Simulation summary

## monoclinic Sn3Cd3Mg2O8 (C2, monoclinic)
GGA-PBEsol results
E_f: -1.42 eV/atom

## GeBi2Te4, two-dimensional (2D) nanosheet, biaxially strained in plane by +2%
r²SCAN results
remark: without LO-TO splitting
highest phonon wavenumber at q = 0 (without LO–TO splitting): 146 cm⁻¹

## hexagonal NiSi (P63/mmc, hexagonal)
GFN1-xTB (tight binding) results
atomic volume: 14.2 Å³/atom
expt.: NiSi (Pnma): volume 12.15 Å³/atom (diffraction)

## Ba2CaTi3O9 (P4/mmm)
DFT-LDA results
remark: doubtful
m_h* (harmonic average over directions): 1.196 m₀

## K2PdCl4 (P4/mmm), +0.75% biaxial strain in the (001) plane
rev-vdW-DF2 results
atomic volume: 29.0 Å³/atom
expt.: unstrained K2PdCl4 (P4/mmm): volume 28.77 Å³/atom (diffraction)

## orthorhombic Ti2ZrN3 (Cmcm, orthorhombic)
GGA-PBEsol results
atomic volume: 10.3 Å³/atom

## trigonal ordered AlTe0.5Se0.25S0.25 (P3m1, trigonal)
PBE+D3(BJ) results
conduction-band effective mass: 0.59 m₀

## trigonal Zn4Mg2SSe5 (P3m1, trigonal), biaxially strained by +0.8% in the (0001) plane
GGA-PBE results
atomic volume: 24.3 Å³/atom

## trigonal ReSnS2Se2 (P3m1, trigonal), biaxially strained by -1% in the (0001) plane
PBE+D3(BJ) results
atomic volume: 20.5 Å³/atom

## hexagonal GaAuTe2 (P-6m2, hexagonal)
PBE+D3(BJ) results
a-axis lattice constant: 4.591 Å
length of lattice vector c: 20.57 Å
D_calc: 6.925 g/cm3
nearest-neighbor distance averaged over all atoms: 2.723 Å

## O3-CoNaO2 (R-3m, rhombohedral)
GGA-PBEsol results
atomic volume: 9.3 Å³/atom

## defect chalcopyrite CdIn2Te4 (I-4)
vdW-DF-cx results
calculated smallest direct gap: 0.721 eV
expt.: smallest direct gap 1.25 eV

## GeBrI, sheet, +0.5% biaxial strain in its plane
r²SCAN results
strain energy E_s: 0.241 meV per atom
avg. in-plane σ_2D (tension > 0): 0.168 N/m

## trigonal ordered In0.375Ga0.625Sb (P3m1, trigonal)
PET-MAD-S 1.6 (machine-learned potential) results
E_f: -0.21 eV/atom

## tetragonal Ru2LaNaO6 (I-42m, tetragonal), biaxially strained by +0.8% in the (001) plane
SevenNet-0 (machine-learned potential) results
atomic volume: 12.1 Å³/atom

## 2H-TaS2 (P63/mmc)
r2SCAN+rVV10 results
atomic volume: 19.4 Å³/atom
expt.: volume 19.18 Å³/atom (diffraction)